Calculated properties

Q: What does GGA-PBEsol give for a thin film exposing the (010) face of LaNiC$_2$ (lanthanum nickel dicarbide) (approximately 9 Å thick, indexed in the unit cell of the ordered structure)?
A: The density of states N(E) averaged over approximately E$_F$ ± 0.2 eV is 0.478 states/eV per atom.

Q: What does LDA give for Ge5Si2C (P3m1)?
A: The calculated E$_g$ is 0.00 eV.

Task: estimate the GGA-PBEsol result for a neutral Co vacancy in B20 CoSi (P213) (32-atom cell, Si-rich).
Answer: formation energy 0.22 eV

Q: What does r2SCAN+D3(BJ) give for a two-dimensional structure of ordered ThSe$_{0.5}$S$_{2.5}$ (Pm) (number of layers: 1) (remark: doubtful)?
A: The electron affinity χ is 4.36 eV.

Experimentally, the (110) surface of AlSb (F-43m) has an ionisation energy of 5.22 eV (single crystal, (110) face, 2e+17 carriers per cm³, 300 K, p-type, photoemission threshold).
Q: What does HSE06@PBE give for the (110) surface of AlSb (F-43m) (6.6 Å film)?
A: The ionization energy is 5.25 eV.

Q: What does WC give for a thin film exposing the (001) face of Ba$_2$SnO$_4$ (dibarium stannate) (thickness ≈ 13 Å)?
A: The ionization energy is 3.78 eV.

Task: estimate the r²SCAN result for ordered In$_{0.5}$Ga$_{0.5}$Sb(100) (Pmn2$_1$) (d$_{slab}$ = 4.5 Å).
Answer: specific surface energy 0.40 J/m2

When GaSe (P-6m2) is measured, the ionisation energy is 5.4 eV (ultraviolet photoemission in ultrahigh vacuum).
Task: estimate the r2SCAN+D3(BJ) result for a two-dimensional structure of delta-gallium(II) selenide (3 monolayers).
Answer: ionization energy 5.55 eV

Measurements on PtFe3 (Pm-3m) find a volume of 12.97 Å³/atom (diffraction).
Task: estimate the MACE-MPA-0 (machine-learned potential) result for L12 PtFe3 (Pm-3m).
Answer: mean atomic volume 13.1 Å³/atom

In the lab, bulk Si3N4 (γ, spinel, Fd-3m) shows a band gap of 5.05 eV (direct).
Task: estimate the HSE06@PBE result for beta-trisilicon tetranitride(0001) (d$_{slab}$ = 4.4 Å).
Answer: calculated smallest valence-to-conduction band gap at the same k-point 2.857 eV

Measurements on Si (Fd-3m) find a bulk modulus of 97.8 GPa (single crystal, 293 K, from single-crystal elastic constants).
Q: What does GGA-PBEsol give for diamond cubic elemental silicon (Fd$\bar{3}$m)?
A: The bulk elastic modulus is 94 GPa.

Q: What does GGA-PBEsol give for a neutral H interstitial in hcp Hf (P63/mmc) (36-atom cell)?
A: The displacement d$_{max}$ of the most displaced host atom is 0.081 Å.